We ran vdW-DF3-opt1 on ZrTiTe4 (space group P2/m) (+5.4% shear strain between [010] and [100]) and found that its density of states within about 0.2 eV of the Fermi energy is 0.364 states/eV per atom, its total energy per atom referenced to zero strain is 5.383 meV/atom and its shearing stress (τ) is 1.122 GPa.
We ran r2SCAN on HfCo2Si2 (space group I4/mmm, #139) ((100) plane strained biaxially by +0.75%) and found that its density of states within about 0.2 eV of the Fermi energy is 0.424 states/eV per atom, its total energy per atom referenced to zero strain is 1.690 meV/atom and its average in-plane stress (tensile positive) is 2.784 GPa.
When MoHfB2 (space group Amm2, #38) (cell parameters taken from TaMoB2) is calculated with PBEsol, the density of states within about 0.2 eV of the Fermi energy is 0.153 states/eV per atom, the mean carrier speed at the Fermi energy is 4.520 10⁵ m/s, the isotropically averaged Drude plasma energy is 3.046 eV and the orientationally averaged ρλ figure of merit is 30.06 10⁻¹⁶ Ω m².
When CoPdNi4 (space group P3m1) (-1.2% uniaxial strain along [11-20]) is calculated with SCAN+rVV10, the density of states within about 0.2 eV of the Fermi energy is 0.867 states/eV per atom, the spin polarization near the Fermi level is -64.42 % and the largest local magnetic moment (spin contribution) is 1.979 μB.
We ran LDA on chromium monocarbide (space group Fm-3m, #225) and found that its density of states within about 0.2 eV of the Fermi energy is 1.031 states/eV per atom, its mean carrier speed at the Fermi energy is 3.230 10⁵ m/s and its largest local magnetic moment (spin contribution) is 0.000 μB.
We ran HSE06 on PtNa2P2 (space group Cmcm, #63) and found that its density of states within about 0.2 eV of the Fermi energy is 0.045 states/eV per atom.
When AlCa3O (space group Pm-3m, #221) (+1% strain along the [110] axis, no transverse cell relaxation) is calculated with HSE03, the density of states within about 0.2 eV of the Fermi energy is 0.542 states/eV per atom, the total energy per atom referenced to zero strain is 0.816 meV/atom and the tension-positive uniaxial stress is 1.128 GPa.
When BaNi (space group P63/mmc) is calculated with HSE03, the density of states within about 0.2 eV of the Fermi energy is 0.353 states/eV per atom.
When Mn2SrSb2 (space group P-3m1, #164) is calculated with MS-B86bl (remark: not the ground state; doubtful: it relaxed to a cell whose proportions differ from the given one's by over 8%), the density of states within about 0.2 eV of the Fermi energy is 0.360 states/eV per atom, the spin polarization near the Fermi level is -57.35 % and the largest local magnetic moment (spin contribution) is 4.363 μB.
We ran PBEsol on delafossite CoPdO2 (space group R-3m, #166) (+0.75% axial strain in the [1-100] direction) and found that its density of states within about 0.2 eV of the Fermi energy is 0.163 states/eV per atom, its mean carrier speed at the Fermi energy is 5.247 10⁵ m/s, its total energy per atom referenced to zero strain is 0.451 meV/atom and its tension-positive uniaxial stress is 1.900 GPa.
We ran r2SCAN+SOC on Pt3Ta5 (space group Cmmm, #65) and found that its density of states within about 0.2 eV of the Fermi energy is 0.701 states/eV per atom.
We ran PBEsol on PdRhTi4 (space group P4/mmm, #123) and found that its density of states within about 0.2 eV of the Fermi energy is 0.680 states/eV per atom.
When HfSeTe (space group P3m1, #156) (+3.6% axial strain in the [11-20] direction) is calculated with optB88-vdW, the density of states within about 0.2 eV of the Fermi energy is 0.182 states/eV per atom.
We ran PBEsol on HfRuVSi2 (space group I-4m2) and found that its density of states within about 0.2 eV of the Fermi energy is 1.012 states/eV per atom, its spin polarization near the Fermi level is 27.74 %, its G_Hill is 27.73 GPa, its VRH Young's modulus is 79.00 GPa, its single-crystal elastic constant C11 is 195.4 GPa and its single-crystal elastic constant C12 is 131.7 GPa.
When tin sesquiselenide (space group P-3m1, #164) is calculated with mBEEF, the density of states within about 0.2 eV of the Fermi energy is 0.455 states/eV per atom.
We ran HSE06 on CsCl-type cobalt monosilicide ((001) plane strained biaxially by -0.75%) and found that its density of states within about 0.2 eV of the Fermi energy is 0.097 states/eV per atom, its spin polarization near the Fermi level is 48.57 %, its largest local magnetic moment (spin contribution) is 1.077 μB, its total energy per atom referenced to zero strain is 0.861 meV/atom and its average in-plane stress (tensile positive) is -2.050 GPa.
We ran HSE06 on V5Pd (space group Cmmm) (-0.75% uniaxial strain along [001]) and found that its density of states within about 0.2 eV of the Fermi energy is 0.592 states/eV per atom.
When TiNb3CN2 (space group Imm2, #44) is calculated with HISS, the density of states within about 0.2 eV of the Fermi energy is 0.297 states/eV per atom.
We ran PBEsol on YPd4Ag (space group F-43m) and found that its density of states within about 0.2 eV of the Fermi energy is 0.780 states/eV per atom, its G_Hill is 61.34 GPa, its VRH Young's modulus is 161.9 GPa, its single-crystal elastic constant C11 is 215.8 GPa, its single-crystal elastic constant C12 is 116.2 GPa and its single-crystal elastic constant C44 is 70.54 GPa.
We ran rSCAN on Sn2AuNi3 (space group P6/mmm, #191) (cell parameters taken from Ni3InSn2) and found that its density of states within about 0.2 eV of the Fermi energy is 0.563 states/eV per atom and its largest local magnetic moment (spin contribution) is 0.000 μB.
We ran WC on IrC (space group P63/mmc, #194) (cell parameters taken from IrB) and found that its density of states within about 0.2 eV of the Fermi energy is 0.743 states/eV per atom.
We ran HSE06 on Al4CoRu2 (space group R-3m, #166) and found that its density of states within about 0.2 eV of the Fermi energy is 0.281 states/eV per atom, its G_Hill is 76.60 GPa, its VRH Young's modulus is 200.0 GPa, its single-crystal elastic constant C11 is 288.0 GPa, its single-crystal elastic constant C12 is 125.7 GPa and its single-crystal elastic constant C13 is 105.0 GPa.
When Ga5As2Sb3 (space group R-3m, #166) is calculated with r2SCAN, the density of states within about 0.2 eV of the Fermi energy is 0.455 states/eV per atom.
When AlCo3Ti2 (space group Cmmm, #65) is calculated with rSCAN, the density of states within about 0.2 eV of the Fermi energy is 0.334 states/eV per atom, the spin polarization near the Fermi level is 91.37 % and the largest local magnetic moment (spin contribution) is 1.127 μB.
When Co7Ir (space group Fm-3m, #225) is calculated with PBEsol, the density of states within about 0.2 eV of the Fermi energy is 1.312 states/eV per atom, the spin polarization near the Fermi level is -44.36 %, the G_Hill is 125.8 GPa, the VRH Young's modulus is 320.8 GPa, the single-crystal elastic constant C11 is 341.4 GPa and the single-crystal elastic constant C12 is 186.1 GPa.
When Ga2SbS4 (space group I4/m) (+0.8% biaxial strain in the (001) plane) is calculated with optB86b-vdW (remark: doubtful: a missing or small moment may come from starting with too little spin, or none), the density of states within about 0.2 eV of the Fermi energy is 0.663 states/eV per atom.
When L12 Pt3Cr (+2.25% (110) biaxial strain, out-of-plane dimension fixed) is calculated with r2SCAN+SOC, the density of states within about 0.2 eV of the Fermi energy is 1.281 states/eV per atom, the largest local magnetic moment (spin contribution) is 3.323 μB and the max. abs. orbital moment on a single atom is 0.155 μB. When unstrained Pt3Cr (Pm-3m) is measured, the ordered moment is 2.88 μB (for Cr, polarized neutron diffraction).
We ran rVV10 on hexagonal Sb2Te and found that its density of states within about 0.2 eV of the Fermi energy is 0.058 states/eV per atom.
When IrHf (space group Pmma, #51) is calculated with vdW-DF3-opt1, the density of states within about 0.2 eV of the Fermi energy is 0.624 states/eV per atom and the mean carrier speed at the Fermi energy is 5.815 10⁵ m/s.
When PdPt3 (space group I4/mmm, #139) ((001) plane strained biaxially by +1.5%) is calculated with r2SCAN, the density of states within about 0.2 eV of the Fermi energy is 1.690 states/eV per atom, the mean carrier speed at the Fermi energy is 3.034 10⁵ m/s, the total energy per atom referenced to zero strain is 3.163 meV/atom and the average in-plane stress (tensile positive) is 2.201 GPa.
We ran r2SCAN+D3(BJ) on La2CdN2 (space group I4/mmm, #139) and found that its density of states within about 0.2 eV of the Fermi energy is 0.288 states/eV per atom.
We ran PBEsol on V2CuTe4 (space group C2/m, #12) and found that its density of states within about 0.2 eV of the Fermi energy is 0.677 states/eV per atom, its spin polarization near the Fermi level is 67.74 % and its largest local magnetic moment (spin contribution) is 1.726 μB.